DFT results

[MS-PBEl] Fe2MnPd [#225], at 10 GPa (remark: doubtful: the cell isn't fully relaxed): total magnetic moment per atom = 2.3 μ_B/atom
[optPBE-vdW] Na2TlPTe4 [I-42m]: m_e* = 0.78 mₑ
[r2SCAN] FrRbMnF5 [#47] (remark: doubtful): hole effective mass (harmonic mean over directions) = 2.651 mₑ
[r2SCAN] VMn2GaO6 [#146], +1.6% biaxial strain in the (0001) plane: average volume per atom = 10 Å³/atom
[PBEsol] Cd3Y3AgCuZn [#174]: E_form = -0.4 eV atom⁻¹
[r2SCAN+rVV10] C18H4I4N4S4 [#2], at 4 GPa (remark: doubtful): m_e* = 0.81 mₑ
[MEAM (force field)] MnCo3 [P4/mmm]: average volume per atom = 11 Å³/atom
[HSE12s] HfPtS3Te [#156], +4.5% uniaxial strain along [0001]: strong-absorption onset (α = 10 μm⁻¹) = 1.916 eV, refractive index at 193 nm = 2.790, 193 nm extinction coefficient = 1.738
[PET-OMAD-S+D3(BJ) (machine-learned potential)] C9H7N5 [#2], at 1.5 GPa: average volume per atom = 9 Å³/atom [measured: C9H7N5 (P-1) at ambient pressure: volume 10.68 Å³/atom (293 K, diffraction)]
[r2SCAN] Ti4Co8Sn3Si [#166]: average volume per atom = 13 Å³/atom
[BEEF-vdW] CrPt5 [#6]: total magnetic moment per atom = 0.0 μ_B/atom
[HSE06] Ba2Cu2MnO2Se2 [I4/mmm]: theoretical VBM–CBM gap = 0.0 eV
[HSE06] magnesium telluride (MgTe) [#136], -1% uniaxial strain along [100]: theoretical min. direct gap = 3.294 eV, median of the energy distribution of optical transitions = 6.045 eV, total energy per atom referenced to zero strain = 0.080 meV atom⁻¹, uniaxial stress σ (positive in tension) = -0.037 GPa [measured: unstrained MgTe (F-43m): band gap 3.5 eV (quoted in the Experimental column of Table 1)]
[r2SCAN] O3-lithium chromium oxide, -0.8% uniaxial strain along [0001] (remark: not the ground state): total magnetic moment per atom = 0.8 μ_B/atom
[r2SCAN] Ba2CoB2O6 [#166], +2.4% biaxial strain in the (0001) plane: average volume per atom = 13 Å³/atom
[SOGGA11] Cs2SeS2 [#36], -1% uniaxial strain along [001] (remark: doubtful: it relaxed to a cell whose proportions differ from the given one's by over 8%): total energy per atom referenced to zero strain = 0.200 meV atom⁻¹, uniaxial stress σ (positive in tension) = -0.061 GPa
[rev-vdW-DF2] AgCl4 [#12]: average volume per atom = 28 Å³/atom
[B3LYP] Sn2ZrO4 [#135] (remark: without LO-TO splitting): highest phonon wavenumber at q = 0 (without LO–TO splitting) = 641 cm-1
[r2SCAN] elpasolite Rb2KYF6 [#225]: strong-absorption onset (α = 10 μm⁻¹) = 8.599 eV, reflectance R at λ = 589 nm = 3.144 %, refractive index at 589 nm = 1.431, 589 nm extinction coefficient = 0.000, refractive index at 193 nm = 1.543, 193 nm extinction coefficient = 0.000
[vdW-DF3-opt2] SrNbNO2 [#140]: theoretical VBM–CBM gap = 0.4 eV [measured: band gap 1.8 eV (perovskite, powder, UV-vis diffuse reflectance spectroscopy)]
[vdW-DF-C09] TlGaSTe [P3m1], +1% biaxial strain in the (0001) plane: DOS within ~0.2 eV of E_F = 0.122 states/eV per atom, total energy per atom referenced to zero strain = 0.820 meV atom⁻¹, half-trace of the in-plane stress tensor (compression negative) = 0.512 GPa
[PET-OMAD-S (machine-learned potential)] HgZn4S2Te3 [R3m], -0.5% biaxial strain in the (0001) plane: average volume per atom = 25 Å³/atom
[PBEsol] ThCr2Ge2 [#139], at 2.5 GPa: average volume per atom = 17 Å³/atom
[HSE06] AuCoO2 [R-3m]: theoretical VBM–CBM gap = 1.4 eV
[r2SCAN] Ta2MnPd9 [#139], -2.4% uniaxial strain along [100] (remark: not the ground state): average volume per atom = 15 Å³/atom
[optB88-vdW] CuAg [#11] (remark: doubtful: it includes the strain energy of another functional's geometry): E_form = 0.1 eV atom⁻¹
[vdW-DF-cx] HfNbS3Te [#156], +0.75% uniaxial strain along [1-100] (remark: doubtful): DOS within ~0.2 eV of E_F = 0.549 states/eV per atom
[PBEsol] HfTi2Cr2N5 [#160], R3m order with 30% unlike pairs (remark: not the ground state): DOS within ~0.4 eV of E_F = 0.410 states/eV per atom, spin polarisation of the electronic states near the Fermi level = 5.11 %, largest local spin magnetic moment μ_spin = 2.188 μB, configurational energy (R-3m ordering taken as zero) = 12.05 meV atom⁻¹
[r2SCAN] cesium hexafluoroiridate(IV) (Cs2IrF6) [#164]: average volume per atom = 19 Å³/atom [measured: volume 18.78 Å³/atom (296 K, diffraction)]
[r2SCAN] zinc metatitanate (ZnTiO3) [#140] (remark: doubtful): hole effective mass (harmonic mean over directions) = 0.659 mₑ
[PET-MAD-S 1.6 (machine-learned potential)] ZrScAg8 [#12]: incompressibility = 92 GPa
[HSE06] NdAuIn3 [#107]: total magnetic moment per atom = 0.6 μ_B/atom